Calculated properties

wurtz-stannite MgCu2SiS4 by PBEsol => theoretical band gap 1.73 eV; vs experiment: band gap = 3.2 eV (powder, UV/Vis/NIR diffuse reflectance)
cubic Fe (space group Fm-3m, no. 225), under 7.5 GPa pressure by PBEsol (remark: doubtful) => C44 297.4 GPa, ν (Hill average) 0.254, polycrystalline longitudinal sound velocity 8.113 km/s, transverse acoustic velocity vT in polycrystalline form 4.660 km/s, Debye characteristic temperature from elastic data 723.8 K; vs experiment: Fe (Im-3m) at ambient pressure: longitudinal speed of sound = 5.85 km/s (293 K, isotropic solid), transverse speed of sound = 3.24 km/s (polycrystal, 295 K), Debye temperature = 477 K (from elastic constants, low-temperature limit); Fe (α) at ambient pressure: Poisson's ratio = 0.29 (298 K, isotropic solid)
cubic NiAuTe (space group F-43m, no. 216) by PBEsol+DMFT => largest paramagnetic-state d-shell local moment at long times 0.109 μB, maximum equal-time d-shell moment 0.974 μB, quasiparticle mass enhancement 1.367
monoclinic Cu2GeTe3 (space group Cm, no. 8) by PBEsol => average volume per atom 26.2 Å3/atom
tetragonal Nb2IrZn (space group P4/mmm, no. 123) by N12 => N(E) within ~0.2 eV of EF 0.790 states/eV per atom, average band velocity magnitude at EF 4.331 10⁵ m/s, orientationally averaged unscreened plasma frequency 5.782 eV, unscreened plasma energy in the basal plane 6.401 eV, c-axis Drude plasma frequency 4.284 eV, bulk resistivity × MFP, directional mean 7.787 10⁻¹⁶ Ω m²
Rb2AgTlI4 (space group P2/m) by SevenNet-0+D3(BJ) (machine-learned potential) => average volume per atom 41.6 Å3/atom
tetragonal TiTaW2Mo4 (space group P4/mmm, no. 123) by r²SCAN => phonon contribution to the basal-plane electrical resistivity at 300 K 5.102 μΩ·cm, phonon-limited electrical resistivity ρc at 300 K 5.078 μΩ·cm, dimensionless electron–phonon coupling λel-ph 0.241, average distance an electron travels between collisions at 300 K 16.57 nm
orthorhombic CsKPdI4 (space group Pmmm, no. 47) by r2SCAN+rVV10 (remark: doubtful: it includes the strain energy of another functional's geometry) => ΔEf -1.30 eV/atom
rhombohedral CdSe (space group R3m, no. 160) by r²SCAN (remark: doubtful) => average ε∞ 6.477, zero-frequency electronic refractive index (directional average) 2.545; vs experiment: CdSe (phase not stated): refractive index = 2.55 (below the gap); CdSe (wurtzite, P63mc): electronic permittivity = 6.1 (averaged)
rhombohedral RbLaIn2Cl6 (space group R3, no. 146) by DD-r2SCANH => theoretical band gap 5.44 eV
Ca8SeSTe6 (space group Pmm2) by r2SCAN+D3(BJ) (remark: doubtful: it includes the strain energy of another functional's geometry) => ΔEf -1.86 eV/atom
CuAl4Si (space group R-3m) by r²SCAN => crystallographic density Dx 3.304 g cm⁻³, mean nearest-neighbour (NN) spacing 2.469 angstrom, length of lattice vector a 4.190 angstrom, cell parameter along the c axis 19.79 angstrom, average Cu-site bond length (8 nearest neighbors) 2.486 angstrom